1. Cl2HNaZn (Pmmm, orthorhombic), at 10 GPa: LDA hole mass (harmonic mean over directions) 1.020 m_e
2. TaTe4 (P4/mcc, tetragonal), -3.6% biaxial strain in the (001) plane, other dimensions held: PET-MAD-S 1.6 (machine-learned potential) lowest optical phonon at the zone centre (negative if imaginary) 52.53 cm⁻¹
3. LaLiO4V (P4/nmm, tetragonal), spins ferromagnetic: HSE06 magnetic moment 0.14 μB per atom
4. Ga3InP4 (R3m, rhombohedral): GW (G0W0 from PBE) calculated band gap 1.91 eV
5. GeSiTiW (Pmm2, orthorhombic): r2SCAN formation energy -0.16 eV per atom
6. Al2LaLuO6 (R32, rhombohedral): HSE06 calculated smallest direct gap 6.733 eV
7. CsKCr4As4 (C2/m), at 4 GPa: LAK density of states within about 0.2 eV of the Fermi level 0.306 states/eV per atom
8. Hf3ScTi4Si8 (Pm), +2.4% biaxial strain in the (001) plane: PBEsol lattice constant a 6.879 Å, lattice constant b 3.757 Å, lattice constant c 10.06 Å, density 6.364 g/cm³, mean distance to the nearest neighbour 2.536 Å, shortest distance from Hf to its first shell of neighbours 2.659 Å
9. Al2AsP (R3m, rhombohedral), -1% uniaxial strain along [1-100]: PBEsol lowest optical phonon at the zone centre (negative if imaginary) 84.10 cm⁻¹, mean electronic relative permittivity 8.887, long-wavelength refractive index (mean over directions) 2.981
10. CoFeNi2 (R3m, rhombohedral): r²SCAN+rVV10 magnetic moment 1.57 μB per atom
11. In2SSe, isolated sheet: PBE+D3(BJ) (remark: doubtful) electron affinity 4.36 eV
12. CoFeO2 (P2/m, monoclinic): PBEsol formation energy -0.85 eV per atom
13. GePt2 (Pnma, orthorhombic): SCAN density of states within about 0.4 eV of the Fermi level 0.239 states/eV per atom
14. BiMg2N4V (I-4m2, tetragonal): PBE magnetic moment 0.14 μB per atom
15. LuNbTe2 (P-3m1, trigonal): PBE volume 24.2 Å³ per atom
16. HfO6Sr2Ti (I4/m, tetragonal), -1.5% biaxial strain in the (001) plane: vdW-DF2 energy relative to the unstrained cell 5.440 meV/atom, mean in-plane stress, positive in tension -4.301 GPa
17. Al4As3P (Pmm2, orthorhombic): r2SCAN bulk modulus 80 GPa
18. As4Ga5P (R3m, rhombohedral): HSE03 calculated band gap 1.40 eV; vs experiment: As4Ga5P (alloy, F-43m): band gap 1.62 eV (300 K)
19. BiHf2LiO6 (R3, rhombohedral): PBEsol hole mass (harmonic mean over directions) 2.241 m_e
20. AlCu2Ni (Fm-3m, cubic), at 6 GPa: PBEsol (remark: without LO-TO splitting) highest zone-center phonon 330 cm⁻¹
21. Ge2N2O (Cmc2_1, orthorhombic): PBE electron effective mass 0.31 electron masses
22. CuHgO (Cmme, orthorhombic), on the lattice of InCuO: WC calculated band gap 0.00 eV
23. AuH4Sc (Cmmm, orthorhombic), on the lattice of AuGaH4: LDA density of states within about 0.2 eV of the Fermi level 0.188 states/eV per atom
24. Se8TaW (P422, tetragonal): LDA volume 21.3 Å³ per atom
25. Fe3Ni (Pm-3m): LDA (remark: doubtful) density of states within about 0.2 eV of the Fermi level 1.834 states/eV per atom, mean Fermi velocity 2.695 10⁵ m/s
26. Br6Mg2Sn, isolated sheet: r²SCAN+rVV10 ionization energy 6.43 eV
27. AsIInSc (P-6m2, hexagonal): rev-vdW-DF2 density 4.668 g/cm³, mean distance to the nearest neighbour 2.755 Å, lattice constant a 4.005 Å, lattice constant c 18.52 Å, mean distance from the Sc site to its 3 nearest neighbours 2.633 Å
28. AsBiSTe2, isolated sheet: HSE06@PBE calculated band gap 1.39 eV
29. Mo2SSe3 (P-3m1, trigonal), P-3m1 order with 20% unlike pairs: PBE+D3(BJ) volume 19.1 Å³ per atom
30. I4Zr (P2/c, monoclinic), +2.4% uniaxial strain along [100]: PET-OMAD-S+D3(BJ) (machine-learned potential) energy relative to the unstrained cell 1.542 meV/atom, uniaxial stress, positive in tension 0.572 GPa
31. L12 Au3Ni (Pm-3m, cubic): rSCAN (remark: doubtful) density of states within about 0.2 eV of the Fermi level 0.597 states/eV per atom, mean Fermi velocity 5.316 10⁵ m/s
32. MgZn2-type BaMg2: LDA volume 30.9 Å³ per atom; vs experiment: volume 34.16 Å³/atom (diffraction)